B2 RuAl, -3% uniaxial strain parallel to [001] by DFT (LDA) (remark: without LO-TO splitting) -> highest Γ-point phonon frequency 333 cm-1
h-BN, +2% uniaxial strain parallel to [1-100] by vdW-DF-cx (remark: without LO-TO splitting) -> highest Γ-point phonon frequency 1351 cm-1; vs observed: unstrained BN (hexagonal, AA' stacking, P63/mmc): highest zone-centre phonon = 1367 cm⁻¹ (infrared spectroscopy)
ZB GaAs, -3% (001) biaxial strain, out-of-plane dimension fixed by bond-order (force field) (remark: without LO-TO splitting) -> highest Γ-point phonon frequency 328 cm-1; vs observed: unstrained GaAs (F-43m): highest zone-centre phonon = 268.2 cm⁻¹ (far-infrared ellipsometry)
KScSn2O6 (Amm2, orthorhombic) by MACE-MPA-0 (machine-learned potential) (remark: without LO-TO splitting) -> highest Γ-point phonon frequency 733 cm-1